PBEsol gives Ti7In2B12 [Fmm2] a magnetic moment per atom of 0.00 μ_B/atom.
r²SCAN gives CaZrSiS2 [P4/nmm] a density ρ of 3.80 g/cm^3, an E_coh of 5.29 eV/atom and a D(E_F) of 0.086 per eV per atom.
r²SCAN+rVV10 gives the InGaTe3 (201) surface [Cc] a surface energy γ of 0.43 J m⁻².
r²SCAN gives a hydrogen interstitial defect in TiNb3Al8 [I4/mmm] a H–host binding energy for a single guest atom of -0.32 eV, a volume occupied by a single inserted H atom of 2.2 Å^3 and a total magnetic moment of the cell with one extra H atom relative to the pristine cell of 0.00 μB.
r²SCAN+rVV10 predicts that Ti3Te2S4 [R-3m] has a computed E_g of 0.00 eV.
r²SCAN predicts that Ba7LaMnNb15O48 [P1] has a density ρ of 5.52 g/cm^3, an energy above the lowest-energy combination of other phases of 20 meV per atom and an E_coh of 6.61 eV/atom.
r²SCAN gives Hf2PbN [P63/mmc] a bulk modulus B of 145 GPa.
r²SCAN gives Sr8CuNiFe2Ge4O24 [P4mm] a bulk modulus B of 165 GPa.
r²SCAN+rVV10 predicts that NbPdAs8 [P-31c] has a shear modulus of 68 GPa and a Young's modulus E of 168 GPa.
r²SCAN gives Sr6Ti4IrNbV12O48 [P-1] a computed E_g of 1.18 eV.
r²SCAN predicts that the Mn4N3 (201) surface [Cmmm] (remark: on (201), next to Mn) has a r2SCAN final-state (FS) energy of NH3 split into neighbouring adsorbates of 0.13 eV.
r²SCAN, of the electrons alone, at long wavelengths gives Sc2TiO5 [C2/c] a n_max − n_min of 0.099 and a refraction index of 2.230.
r²SCAN+rVV10 predicts that MgSiSb2 [I-42d] has a shear modulus of 22 GPa and a Young's modulus E of 58 GPa.
r²SCAN gives Co4Ru2OsGa5 [P4/mmm] a magnetic moment per atom of 0.00 μ_B/atom.
r²SCAN gives the (201) surface of Tb3Cu3AlSi2 [Cmc21] a surface energy γ of 1.43 J m⁻².
r²SCAN+rVV10 gives a neutral Se vacancy in Ca6Ga2As2Se5 [R-3m] a change in net magnetic moment per vacancy of 0.00 μB.
r²SCAN predicts that Co32Si15B [Pm] has a density ρ of 7.73 g/cm^3, an energy above the lowest-energy combination of other phases of 27 meV per atom, an E_coh of 5.03 eV/atom and a D(E_F) of 0.47 per eV per atom.
r²SCAN gives Cu24Al7Sn [Imm2] a shear modulus of 53 GPa and a Young's modulus E of 143 GPa.
HSE06 gives Cd11Zn4AlPTe15 [Cm] a magnetic moment per atom of 0.00 μ_B/atom.
HSE06+D3 gives SrSnS2 [P21/m] a formation energy of -1.45 eV/atom.
r²SCAN gives Na3ReO4(O2) [I4/mcm] a density ρ of 4.07 g/cm^3, an energy above the lowest-energy combination of other phases of 234 meV per atom and an E_coh of 4.30 eV/atom.
the study of a defect in HSE06 (with r²SCAN's lattice and size correction) gives a nitrogen vacancy in Li4MgZn3N4 [P-43m] a depth of the deepest anion vacancy level from the nearest band edge (HSE06) of 0.42 eV.
HSEsol predicts that MgCdSn2P4 [I-4] has a magnetic moment per atom of 0.00 μ_B/atom.
When InN (P63mc) is measured, the formation enthalpy is -21 kJ/mol (wurtzite, 298 K). r²SCAN+rVV10 gives wurtzite InN [P63mc] a formation energy of -0.15 eV/atom.
In the lab, Zr3N4 (Pnma) shows a Young's modulus of 171.5 GPa (film, mean of five paired hardness and modulus readings). r²SCAN predicts that Zr3N4 [Pnma] has a shear modulus of 96.6 GPa and a Young's modulus E of 250 GPa.
r²SCAN predicts that Co4Ni5Al [Cmmm] (elements: metals) has a minimum anti-site pair energy of 0.22 eV.
r²SCAN gives CsBa3Ir6O19 [R3] a shear modulus of 50 GPa and a Young's modulus E of 131 GPa.
r²SCAN predicts that a neutral niobium vacancy in BaSr2Nb6F20 [Cc] (Nb-rich) has a ΔE_f of 1.68 eV.
r²SCAN gives BaNb8O14 [P-3m1] a bulk modulus B of 210 GPa.
r²SCAN predicts that the (111) surface of LiPt2Al [Fm-3m] has a work function Φ of 3.45 eV.
r²SCAN+rVV10 gives a neutral silver vacancy in Ag4Mg14InSbTe20 [I-4] (Ag-rich) a ΔE_f of 1.09 eV.
r²SCAN gives NiTh2S4 [P21] a formation energy of -1.89 eV/atom.